How well do first-principles methods describe K2HgPt(CN)6·2H2O (P21/c)?

Volume: measured: 16.22 Å³/atom (diffraction) | calculated: r2SCAN+rVV10 15.41 Å³/atom